First-principles data

Crystal & Space group & Functional & Result \\
\hline
Ca$_{2}$SiS$_{4}$ & #62 & PBEsol ΔSCF, scaled to measurement & estimated position of the lowest-energy 4f–5d absorption of trivalent cerium 2.78 eV \\
LaZr$_{3}$C$_{2}$N$_{2}$(01$\bar{1}$5) surface & #166 & r2SCAN & work function Φ 1.95 eV \\
K$_{2}$Ca(HF$_{2}$)$_{4}$ & #126 & r2SCAN+U, scaled to measurement & r²SCAN+U emission energy E$_{em}$ of Mn²⁺ 2.16 eV \\
Zn$_{36}$SiSe$_{35}$ & #157 & r2SCAN & calculated bandgap energy 0.36 eV \\
CaMg7Ni2O10 & C2/m & r2SCAN, without spin-orbit coupling, averaged at 300 K, over all directions & average hole effective mass 19.49 m0 \\
MnSiTe3 & C2/m & r2SCAN & minimum site-exchange energy of two unlike atoms 1.30 eV \\
Lu$_{2}$Si$_{2}$O$_{7}$ & #96 & an estimate of Ce³⁺'s light (r2SCAN+U ΔSCF and a learned potential's force constants) & estimated Ce³⁺ Stokes shift 0.49 eV; estimated FWHM of each of the two Ce³⁺ emission bands at 300 K 285 meV \\
Sr$_{2}$YW$_{2}$N$_{6}$(0 0 1) surface & #139 & r2SCAN & surface formation energy 0.63 J/m² \\